Calculations on ordered Ba$_{1.5}$Sr$_{0.5}$SnO$_{3}$ (P$\bar{3}$m1) with HSE06 yield a calculated E$_{gap}$ of 2.70 eV. With HSE06, we obtain for the ytterbium indium bromide YbInBr$_{4}$ (P2/m) a calculated E$_{gap}$ of 0.00 eV. Calculations on La$_{3}$PO$_{3}$ (C2/m) with HSE06 yield a calculated E$_{gap}$ of 1.88 eV. Calculations on rubidium hexafluorotungstate(V) (RbWF$_{6}$) (P$\bar{1}$) with HSE06 yield a calculated E$_{gap}$ of 2.05 eV. With HSE06, we obtain for the strontium titanium oxide Sr$_{3}$Ti$_{2}$O$_{6}$ (Immm) a calculated E$_{gap}$ of 0.00 eV. With HSE06, we obtain for Cu$_{2}$AgSiS$_{4}$ (I$\bar{4}$2m) a calculated E$_{gap}$ of 0.00 eV. Calculations on the yttrium scandium sulfide YSc$_{2}$S$_{3}$ (Immm) with r²SCAN yield a calculated E$_{gap}$ of 0.00 eV. With HSE06, we obtain for Ca2PbSnTe4 (P4/mmm) a calculated E$_{gap}$ of 0.75 eV. Calculations on AgMnSe$_{2}$O$_{8}$ (C2/m) with HSE06 yield a calculated E$_{gap}$ of 2.06 eV. With GW (G₀W₀@r2SCAN), we obtain for scheelite-type zirconium silicate a calculated E$_{gap}$ of 6.70 eV. Experiment gives ZrSiO4 (I41/amd) a band gap of 7.1 eV (estimate from synchrotron-excited luminescence spectra). Calculations on the zirconium titanium palladium antimonide ZrTi$_{2}$Pd$_{4}$Sb$_{4}$ (I$\bar{4}$2m) with HSE06 yield a calculated E$_{gap}$ of 1.03 eV. Calculations on intermetallic CaMgPtSn (Amm2) with r²SCAN yield a calculated E$_{gap}$ of 0.00 eV. Calculations on NpCm$_{2}$N$_{4}$ (Pbam) with HSE06 yield a calculated E$_{gap}$ of 0.81 eV. Calculations on Zr3Ir2Pd (Cmmm) with r²SCAN yield a calculated E$_{gap}$ of 0.00 eV. Calculations on intermetallic Fe$_{2}$Ni$_{2}$PdPt$_{2}$ (C2/m) with HSE06 yield a calculated E$_{gap}$ of 0.00 eV. With HSE06, we obtain for MnCoNiLi$_{3}$O$_{6}$ (C2) a calculated E$_{gap}$ of 3.33 eV. With HSE06, we obtain for the silver magnesium oxide Ag$_{4}$MgO$_{6}$ (R$\bar{3}$m) a calculated E$_{gap}$ of 1.03 eV. Calculations on intermetallic Pd$_{7}$Au$_{3}$In (P1) with r²SCAN yield a calculated E$_{gap}$ of 0.00 eV. With HSE06, we obtain for the yttrium rhodium gold germanide Y$_{2}$Rh$_{3}$AuGe$_{4}$ (P$\bar{4}$m2) a calculated E$_{gap}$ of 0.00 eV. With HSE06, we obtain for Bi$_{2}$Ge$_{3}$Se$_{6}$ (R3m) a calculated E$_{gap}$ of 0.00 eV. Calculations on intermetallic Sr$_{2}$Au$_{3}$Ga$_{4}$Bi (P$\bar{4}$m2) with r²SCAN yield a calculated E$_{gap}$ of 0.00 eV. Calculations on intermetallic ScCuSn (P6$_{3}$mc) with r²SCAN yield a calculated E$_{gap}$ of 0.00 eV. Calculations on Cs$_{4}$Y$_{2}$O$_{6}$ (C2/m) with HSE06 yield a calculated E$_{gap}$ of 4.04 eV. Calculations on osmium diselenide (OsSe$_{2}$) (C2/m) with HSE06 yield a calculated E$_{gap}$ of 1.15 eV. Calculations on NbMoRh6 (P4/mmm) with r²SCAN yield a calculated E$_{gap}$ of 0.00 eV. With HSE06, we obtain for the thallium magnesium neptunium bromide TlMgNpBr$_{6}$ (P$\bar{3}$1c) a calculated E$_{gap}$ of 3.79 eV. With GW (G₀W₀@r2SCAN), we obtain for matlockite-type barium fluorochloride (P4/nmm) a calculated E$_{gap}$ of 8.62 eV. With HSE06, we obtain for the potassium lanthanum neptunium telluride K$_{3}$LaNp$_{2}$Te$_{6}$ (C2/m) a calculated E$_{gap}$ of 1.50 eV. Calculations on the sodium chromium protactinium selenide Na$_{3}$Cr$_{2}$PaSe$_{6}$ (C2/m) with HSE06 yield a calculated E$_{gap}$ of 0.61 eV. With HSE06, we obtain for tin(IV) fluoride (SnF$_{4}$) (I4$_{1}$/amd) a calculated E$_{gap}$ of 5.73 eV. Calculations on ordered MnCo$_{2}$Ge$_{0.25}$Si$_{0.75}$ (R$\bar{3}$m) with r²SCAN yield a calculated E$_{gap}$ of 0.00 eV. Calculations on intermetallic ScCrFe (C2/m) with HSE06 yield a calculated E$_{gap}$ of 0.00 eV.